Calculated properties

formula & symmetry & case & functional & remark & result & experiment \\
\hline
ordered ReSe₀.₇₅Te₁.₂₅ & P3m1, #156 & in the W₄Se₃Te₅ lattice & GGA-PBE & doubtful & density of states N(E) averaged over approximately E_F ± 0.4 eV 0.919 states/eV per atom & - \\
zinc(II) selenide & P6₃mc, #186 & in the ZnS lattice & GGA-PBEsol & without LO-TO splitting & maximum zone-center phonon frequency (no LO-TO splitting) 289 cm^-1 & unstrained ZnSe (zincblende, F-43m): highest zone-centre phonon = 207 cm⁻¹ (Raman scattering) \\
MoSn₂ & P6₂22, #180 & +1.6% (0001) biaxial strain & GGA-PBEsol & - & lattice parameter a 5.261 Å; c 7.339 Å; density ρ 9.440 g cm⁻³; mean NN distance 2.872 Å; shortest Sn nearest-neighbour distance 2.872 Å; maximum first-shell Sn–neighbour separation r_max 3.097 Å & - \\
Na₂LiS₃ & Amm2, #38 & - & PET-MAD-S 1.6 (machine-learned potential) & - & cell volume per atom 20.6 Å³ per atom & - \\
ordered W₀.₈Mo₀.₂ & R3̄m, #166 & -1% (0001) biaxial strain & EAM (force field) & without LO-TO splitting & maximum zone-center phonon frequency (no LO-TO splitting) 244 cm^-1 & - \\
GeSiN₂O & P2₁, #4 & +2.25% equibiaxial strain in (100), other strain components zero & GW (G0W0@PBE) & - & calculated band gap 5.23 eV & - \\
vacancy-ordered double perovskite Rb2WCl6 & Fm-3m & -3% biaxial strain in the (111) plane & SevenNet-l3i5 (machine-learned potential) & - & cell volume per atom 29.1 Å³ per atom & unstrained Rb2WCl6 (Fm-3m): volume = 27.42 Å³/atom (293 K, diffraction) \\
WReSe₄ & - & 2D sheet & vdW-DF2 & - & density of states N(E) averaged over approximately E_F ± 0.2 eV 0.514 states/eV per atom & - \\
FeCoPtNi & Pmmm & +1.6% biaxial strain in the (010) plane & revTPSS & - & density of states N(E) averaged over approximately E_F ± 0.2 eV 0.549 states/eV per atom; average Fermi velocity 4.360 10⁵ m/s; degree of spin polarisation around E_F -33.70 %; maximum local spin moment 2.923 Bohr magnetons & - \\
BaSrHfTiO₆ & F4̄3m, #216 & - & WC & - & cell volume per atom 13.2 Å³ per atom & - \\
SnGe₉Si₂ & P3m1, #156 & +1.2% (0001) biaxial strain & GFN1-xTB (tight binding) & - & E_strain 2.915 meV per atom; avg. in-plane stress (+ = tension) 1.567 GPa & - \\
magnesium fluoride & P6₃/mmc, #194 & - & HSE06@PBE & - & calculated direct gap E_g,dir 8.039 eV & MgF2 (P42/mnm): optical gap = 11.8 eV (single crystal) \\
zinc-blende titanium monocarbide & - & - & GFN1-xTB (tight binding) & without LO-TO splitting & maximum zone-center phonon frequency (no LO-TO splitting) 603 cm^-1 & - \\
Ga2Pb & P-3m1 & - & r²SCAN & - & formation enthalpy 0.15 eV atom⁻¹ & - \\
MnFe₂Co₂ & Fmmm, #69 & +2.25% (001) biaxial strain & MEAM (force field) & doubtful: it relaxed to a cell whose proportions differ from the given one's by over 8% & E_strain 9.506 meV per atom; avg. in-plane stress (+ = tension) 5.622 GPa & - \\
Y₂ScInN₄ & I4/mmm, #139 & +1% (110) biaxial strain & PET-OMAD-S+D3(BJ) (machine-learned potential) & - & min. optical phonon freq. at Γ (imag. as negative) 103.2 cm^-1 & - \\